{"compound": "hexagonal PbSi4O9", "space_group": "P-6c2", "method": "evGW@r2SCAN", "calculated band gap [eV]": 5.6}
{"compound": "triclinic CH3F2NOS", "space_group": "P-1", "method": "HISS", "calculated band gap [eV]": 7.9}
{"compound": "C18H12F4", "space_group": "P-1", "system": "+2% uniaxial strain along [010]", "method": "HSE06+D3", "calculated band gap [eV]": 2.3}
{"compound": "SnGe7", "space_group": "P-4m2", "experimental value": "SnGe7 (alloy, Fd-3m): band gap = 0.46 eV (film, 295 K, photoluminescence peak)", "method": "HSEsol", "calculated band gap [eV]": 0.2}
{"compound": "monoclinic SrIn2O4", "space_group": "C2/m", "experimental value": "SrIn2O4 (tunnel structure, Pnma): band gap = 3.6 eV", "method": "GW (G0W0 from r2SCAN)", "calculated band gap [eV]": 2.3}
{"compound": "trigonal CsK5P2", "space_group": "P3m1", "method": "r2SCAN meta-GGA", "calculated band gap [eV]": 0.5}
{"compound": "monoclinic Mg2GeO4", "space_group": "C2/m", "experimental value": "Mg2GeO4 (spinel, Fd-3m): optical gap = 5.1 eV (film, spectroscopic ellipsometry)", "method": "CAM-B3LYP", "calculated band gap [eV]": 8.1}
{"compound": "TaPdCuIn", "space_group": "F-43m", "method": "PBEsol+DMFT", "calculated band gap [eV]": 0.0}
{"compound": "monoclinic Mg4NiPtS8", "space_group": "C2/m", "method": "r2SCAN meta-GGA", "calculated band gap [eV]": 0.0}
{"compound": "triclinic CsPbInBr5Cl", "space_group": "P1", "system": "at 3 GPa", "method": "HSE06 hybrid DFT", "calculated band gap [eV]": 3.4}
{"compound": "ScTaPt4Ga2", "space_group": "P-6m2", "system": "on the lattice of ScTaNi4Ga2", "method": "N12", "calculated band gap [eV]": 0.0}
{"compound": "monoclinic MgZn3O4", "space_group": "Pm", "system": "+1.5% uniaxial strain along [001], other dimensions held", "experimental value": "Mg0.25Zn0.75O (alloy, wurtzite, P63mc): band gap = 3.8 eV (film, 300 K, optical absorption)", "method": "GGA-PBEsol", "calculated band gap [eV]": 1.2}
{"compound": "rhombohedral In2Al5As4Bi3", "space_group": "R3m", "method": "GGA-PBEsol", "calculated band gap [eV]": 0.0}
{"compound": "rhombohedral ZnZrF6", "space_group": "R-3m", "system": "on the lattice of CdZrF6", "method": "mBEEF", "calculated band gap [eV]": 6.6}
{"compound": "pyrochlore Lu2Zr2O7", "space_group": "Fd-3m", "method": "r2SCAN meta-GGA", "calculated band gap [eV]": 2.8}
{"compound": "alpha-SnSe", "space_group": "Pnma", "system": "+2.25% shear strain between [010] and [001]", "experimental value": "unstrained SnSe (orthorhombic, Pnma): band gap = 0.9 eV", "method": "DFT-LDA", "calculated band gap [eV]": 0.6}